Simulation summary

S₄TaW (space group Pmmn), neutral antisite Ta on the W sublattice, 24-atom cell, from the pure elements / rVV10 / energy of formation -0.72 eV
Al₄Mo (space group I4/m), (001)-oriented surface, 10.5 Å film / HSE06 / calculated bandgap 0.00 eV
H₅NiSr₂ (space group I4mm) / MACE-MPA-0 (machine-learned potential) (remark: without LO-TO splitting) / highest Γ-point phonon frequency 1451 cm^-1
MoTaW₂ (space group P4/mmm), Hf incorporated on the Ta sublattice, 1 in 8 / PBEsol / D(E) averaged from about 0.4 eV below to about 0.4 eV above EF 0.443 states/eV per atom
Se₁₀Sn₄Ta (space group P-3m1), Cl incorporated on the Se sublattice (site 2 of 5), 1 in 30 / PET-MAD-S 1.6 (machine-learned potential) (remark: doubtful: it includes the strain energy of another functional's geometry) / energy of substitution -0.82 eV
Bi₂CaSn₂ (space group R-3m), (10-11)-oriented surface, 11.6 Å film / r²SCAN / avg. NN distance rNN 2.985 angstrom / slab thickness between the outermost nuclei 11.76 angstrom / minimum interatomic distance 2.817 angstrom
Cl₇Mo₂O₂Tl (space group P-1) / PBEsol / length of lattice vector a 6.956 angstrom / b-axis length 9.228 angstrom / unit-cell parameter c 9.952 angstrom
SrGd2O4 (space group Fd-3m), Y substituting for Sr, 1 in 4 / HSE06 (remark: doubtful) / total spin moment per cell 56.5 Bohr magnetons / maximum site-projected spin moment 6.870 Bohr magnetons
wurtzite HgTe / PBEsol / elastic tensor component C44 11.43 GPa / νH 0.352 / longitudinal sound speed in the polycrystalline material 2.754 km/s / isotropic aggregate VS 1.317 km/s / θD from the mean sound velocity 135.2 K [observed: HgTe (F-43m): Poisson's ratio = 0.344 (isotropic average of measured elastic constants), longitudinal speed of sound = 2.76 km/s (298 K), Debye temperature = 141.5 K]
AmCl₃ (space group P6₃/m), (0001)-oriented surface, 4.1 Å film / r²SCAN / EA 6.18 eV
Ni₃Ta₂ (space group P4/nmm), (110)-oriented surface, 4.4 Å film / optPBE-vdW (remark: doubtful: it includes the strain energy of another functional's geometry) / γ_surf 2.21 J m⁻²
Si₄Ti₃Zr₂ (space group P2₁/c), (010)-oriented surface, 6.8 Å film / HSE06 (remark: doubtful: it includes the strain energy of another functional's geometry) / γ_surf 2.54 J m⁻²
Hf₂Se₇Te₃Zr₃ (space group P1), Sb incorporated on the Se sublattice (site 4 of 7), 1 in 14 / GAM (remark: doubtful: it includes the strain energy of another functional's geometry) / energy of substitution 2.11 eV
Cs₂CuNbS₄ (space group Fddd) / PET-OMat-S (machine-learned potential) / Voigt–Reuss–Hill shear modulus 7.12 GPa / Hill-averaged Young's modulus 18.65 GPa / highest Γ-point phonon frequency of the simulation cell 431.8 cm^-1 / νH 0.309 / longitudinal sound speed in the polycrystalline material 2.700 km/s / isotropic aggregate VS 1.419 km/s
NbW3S7Se (space group Cm), neutral S interstitial, 24-atom cell / vdW-DF3-opt1 (remark: doubtful: the cells may differ in a second way, such as a distortion that only some of them made, so their differences needn't come from the stated change) / D(E) averaged from about 0.4 eV below to about 0.4 eV above EF 0.235 states/eV per atom
NbNi₈, (100) surface slab, about 11 Å thick ({110} on the underlying cubic axes) / PBEsol / net magnetization 0.24 μ_B/atom
SrIrSi (space group P213), As substituting for Si, 1 in 8 / optPBE-vdW (remark: doubtful: it includes the strain energy of another functional's geometry) / energy of substitution -0.26 eV
AgAl₂CuTe₄ (space group I-4) / PBE0 / calculated bandgap 2.71 eV
Al₉Co₂Ni₄ (space group R3) / PBEsol / volume 13.4 A^3/atom
Co₃Ni (space group R-3m), (11-20)-oriented surface, 7.3 Å film / PBEsol / net magnetization 1.45 μ_B/atom
C₂N₃Nb₂Ti₃ (space group I4/mmm), P incorporated on the N sublattice (next to 2 Nb and 4 Ti), 1 in 15 / r2SCAN+D3(BJ)-ATM / energy of substitution 3.05 eV
Al₂CuNb (space group P4/mmm), neutral Cu vacancy defect, 32-atom cell / PBEsol / D(E) averaged from about 0.4 eV below to about 0.4 eV above EF 0.308 states/eV per atom
C₇Hf₂NbTa₄ (space group I4mm) / r²SCAN / ΔHf -0.86 eV/atom
chalcopyrite CuGaSe2 (space group I-42d), (110) surface, 5.9 Å film / PBEsol / avg. NN distance rNN 2.366 angstrom / slab thickness between the outermost nuclei 4.552 angstrom / minimum interatomic distance 2.332 angstrom
AsIn₂Na₂P (space group P-1) / r²SCAN (remark: doubtful) / average electron effective mass 0.15 m_0
Hf₃SSe₉Zr₂ (space group P3m1), neutral antisite Zr on the Hf sublattice (site 1 of 3), 45-atom cell / rVV10 / calculated widest band gap in the vicinity of the Fermi level 0.354 eV / calculated HOMO-LUMO gap 0.354 eV
Fe₂Ir₃ (space group R-3m) / PET-OMat-S (machine-learned potential) / Voigt–Reuss–Hill shear modulus 138.7 GPa / Hill-averaged Young's modulus 318.2 GPa / elastic tensor component C11 372.7 GPa / elastic tensor component C12 50.81 GPa / elastic tensor component C13 35.97 GPa / elastic tensor component C33 362.1 GPa
Co6Ga5Al (space group Cmmm), (010) surface, 12.0 Å film / N12 / workfunction 4.55 eV
Al₂AuMg₈ (space group Immm) / MACE-MPA-0 (machine-learned potential) (remark: without LO-TO splitting) / highest Γ-point phonon frequency 273 cm^-1
CsPdTe (space group C2/m) / LDA / calculated bandgap 0.00 eV
CdHg3Se4 (space group I-42m), Bi substituting for Se, 1 in 16 / r2SCAN+rVV10 (remark: doubtful: the moment doesn't fit the electron count, so bands are partly filled on this k-mesh) / calculated HOMO-LUMO gap 0.000 eV
V3CrAl5 (space group Imm2) / PET-OMat-S (machine-learned potential) / incompressibility 120 GPa